Simulation summary

Q: What does WC give for MnFeOS [No. 160]?
A: The total magnetic moment per atom is 1.76 Bohr magnetons per atom.

Q: What does DFT (LDA) give for VNbS4 [Cmmm] (at 2 GPa)?
A: The near-Fermi-level density of states (DOS, window half-width ≈ 0.2 eV) is 0.622 states/eV per atom.

Task: estimate the r2SCAN+rVV10 result for SrCaZr$_2$O$_6$ [No. 65].
Answer: average volume per atom 13.5 A^3/atom

Q: What does DFT (PBEsol) give for Nb (niobium) (5 GPa)?
A: The calculated band-gap energy is 0.00 eV.
In the lab, Nb (Im-3m) at ambient pressure shows a band gap of 0 eV (a metal, no gap).

Q: What does DFT (PBE) give for SrPSe$_3$ [No. 14]?
A: The calculated band-gap energy is 2.13 eV.

Task: estimate the DFT (PBEsol) result for a sheet of Ge2SSe3.
Answer: vacuum work function 5.73 eV

Task: estimate the PET-OMat-S+D3(BJ) (machine-learned potential) result for Zr$_3$GeO$_8$ [No. 121].
Answer: average volume per atom 11.0 A^3/atom
In experiments on it, the volume is 10.91 Å³/atom (diffraction).

Task: estimate the DFT (PBEsol) result for ordered Hf$_{0.5}$Zr$_{0.5}$O$_2$ [No. 7] (under uniaxial strain of +2.25% in the [001] direction).
Answer: strain energy E$_s$ 3.446 meV per atom and σ$_{uniaxial}$ (tensile > 0) 4.788 GPa

Task: estimate the DFT (PBE) result for HfN (hafnium nitride) [No. 225] (with the lattice vectors of TiN).
Answer: second-order elastic constant C$_{44}$ 150.9 GPa, Hill-averaged Poisson ratio 0.301, isotropic aggregate V$_P$ 7.336 km s⁻¹, isotropic aggregate V$_S$ 3.915 km s⁻¹ and θ$_D$ from elastic constants 612.5 K
As measured, unstrained HfN (NaCl type, Fm-3m) has a Debye temperature of 291 K (298 K, diffraction, X-ray Debye-Waller factors). As measured, unstrained HfN (cubic, Fm-3m) has a Poisson's ratio of 0.25.

Q: What does rSCAN give for L10 CoPt?
A: The near-Fermi-level density of states (DOS, window half-width ≈ 0.2 eV) is 0.780 states/eV per atom, the average Fermi velocity is 4.505 10⁵ m/s, the spin polarisation of the electronic states near the Fermi level is -61.64 % and the maximum spin magnetic moment on a single atom is 2.170 μ_B.
Experiment gives it an ordered moment of 1.7 μB (for Co, on a powder).

Task: estimate the DFT (LDA) result for Sc$_3$RuIr$_2$P$_3$ [No. 38] (-1% biaxial strain parallel to (010)).
Answer: average volume per atom 14.3 A^3/atom

Q: What does HSE06@PBE give for HfPt2S6 [C2/m]?
A: The calculated direct band gap is 1.875 eV.